First-principles data

Crystal	Space group	System	observed	Functional	Remark	Result
Mn2TiBr6	P-31m, no. 162	-	-	r2SCAN+U+rVV10	-	largest atomic magnetic moment 4.55 Bohr magnetons; saturation magnetization 0.00 T; lowest energy among non-FM spin configurations, referenced to FM -11 meV per magnetic atom
PdSnBi	F-43m, no. 216	-	-	r2SCAN	-	magnetic moment per atom 0.00 μ_B/atom
VOF (vanadium(III) oxyfluoride)	Pnma, no. 62	-	-	r2SCAN	-	ΔHf -2.94 eV/atom
NaCu3TiS4	P-43m, no. 215	-	-	PBE	-	magnetic moment per atom 0.00 μ_B/atom
MgPb5	P63/mmc	-	-	r2SCAN	-	atomic volume 30.2 Å3/atom
Li2MnSi	P4/nmm, no. 129	-	-	r2SCAN	-	atomic volume 13.9 Å3/atom
LiBSe2	I-42d, no. 122	-	-	HSE06	-	calculated Eg 2.83 eV
Li2FeO3	C2/m	-	-	r2SCAN+U	-	atomic volume 8.6 Å3/atom
NaSrBr3	R-3, no. 148	-	-	HSE06	-	calculated Eg 5.68 eV
AsSBr	P21/c, no. 14	-	-	r2SCAN+D4	-	ΔHf -0.32 eV/atom
Lu2NbO5F	P2/c, no. 13	-	-	HSE06	-	calculated Eg 5.05 eV
Ta3O7F	Cmm2	-	-	an optimally tuned hybrid (PBE-based, with a spin-orbit correction)	-	calculated optimally tuned hybrid-functional separation between the lowest direct gap and the fundamental gap 0.00 eV
VMn2Co3As3	C2221, no. 20	-	-	r2SCAN	-	magnetic moment per atom 0.78 μ_B/atom
ScCrN2	R-3m	-	-	r2SCAN+rVV10	-	mass density 5.24 g/cm^3; E_compound − E_competing phases -23 meV atom⁻¹; cohesive energy 6.01 eV/atom
MnSc2CrO7	C2/m, no. 12	-	-	r2SCAN+U	-	largest atomic magnetic moment 2.67 Bohr magnetons; saturation magnetization 0.52 T; lowest energy among non-FM spin configurations, referenced to FM 10 meV per magnetic atom
CrTi2VO8	Cmmm	-	-	r2SCAN	-	ΔHf -2.87 eV/atom
LiMgPtAs	F-43m, no. 216	no spin	-	r2SCAN	-	atomic volume 15.5 Å3/atom
Yb4Ge2O	I4/mmm	-	-	r2SCAN	-	ΔHf -1.49 eV/atom
CaLaCo2O6	P21, no. 4	-	-	r2SCAN	the magnetic order is undecided	largest atomic magnetic moment 1.17 Bohr magnetons; saturation magnetization 0.11 T; absolute DOS spin polarization at EF 75 %
SiO2 (silica)	P-62c, no. 190	-	-	PBE	-	magnetic moment per atom 0.00 μ_B/atom
Ba2ZnWO6	Fm-3m	-	volume 13.37 Å³/atom (diffraction)	r2SCAN	-	atomic volume 13.4 Å3/atom
LuHfPt4Sn2	P63/mmc, no. 194	-	-	r2SCAN	-	atomic volume 18.9 Å3/atom
LiLaO2	I41/amd, no. 141	-	-	r2SCAN	-	magnetic moment per atom 0.00 μ_B/atom
Cs2TlMnF6	I4/mmm, no. 139	-	-	r2SCAN	-	atomic volume 19.5 Å3/atom
Ge2TeI2	R-3m	-	-	r2SCAN+rVV10	-	ΔHf -0.18 eV/atom
BaTaO2N (barium tantalum oxynitride)	Pmc21, no. 26	-	BaTaO2N (cubic perovskite, Pm-3m): band gap 1.8 eV (powder, diffuse reflectance)	an optimally tuned hybrid with spin-orbit coupling	-	calculated Eg 2.68 eV
C2HO2NS2	P21/c, no. 14	-	-	rev-vdW-DF2	-	atomic volume 14.1 Å3/atom
Mn4TaS8	R3m, no. 160	-	-	r2SCAN	-	mass density 4.24 g/cm^3; E_compound − E_competing phases 40 meV atom⁻¹; cohesive energy 4.37 eV/atom; N(EF) 0.33 per eV per atom
ThPtP	P-6m2, no. 187	-	-	r2SCAN	-	magnetic moment per atom 0.00 μ_B/atom
Ca3Bi	Pm-3m, no. 221	-	-	PBE	-	mass density 4.10 g/cm^3; E_compound − E_competing phases 107 meV atom⁻¹; cohesive energy 2.54 eV/atom; N(EF) 0.80 per eV per atom
Ni21Be2B6	Fm-3m	-	-	r2SCAN	-	atomic volume 9.4 Å3/atom
BaCoMnOS2	P21/m, no. 11	-	-	r2SCAN	-	mass density 4.36 g/cm^3; E_compound − E_competing phases 3 meV atom⁻¹; cohesive energy 4.76 eV/atom